compound  symmetry  case  functional  remark  result  lab value
double perovskite Cs2NaFeCl6  -  -  HSE06+D3  the highest polar mode's  TO phonon at Γ 264 cm⁻¹  -
spinel CdIn2O4  Fd-3m, No. 227  using the r²SCAN-relaxed structure  DD-r2SCANH with spin-orbit coupling  -  calculated least direct gap 3.47 eV  -
inverse spinel MgIn2S4  Imma, No. 74  -  HSE06+D3  -  isotropic shear modulus 29.7 GPa; isotropic Young's modulus 79.5 GPa; isotropic Poisson's ratio 0.339  -
tetragonal PdPb2 intermetallic  I4/mcm, No. 140  -  vdW-DF3-opt2  -  longitudinal speed of sound 2.84 km/s; transverse speed of sound 1.25 km/s; Debye temperature 146 K  Debye temperature = 152 K (calorimetric, low-temperature specific heat)
orthorhombic KY(TeO3)2  Pnma, No. 62  using the r²SCAN-relaxed structure  r2SCAN0  -  calculated band gap 5.2 eV  -
tetragonal CsAuCl3 perovskite  I4/mmm, No. 139  after r2SCAN+rVV10 structural relaxation  mBJ  -  calculated least direct gap 0.47 eV  -
Heusler Ru2MnSi  -  -  HSEsol  -  spin moment of Mn 3.61 μB  -
orthorhombic Pb3(B3O7)(NO3)  Pnma, No. 62  -  revPBE  it relaxed far from the starting structure  lattice constant a 10.903 Å; lattice constant b 8.336 Å; lattice constant c 11.570 Å  a = 10.348, b = 7.891, c = 11.212 Å (293 K, diffraction, on the paper's own axes)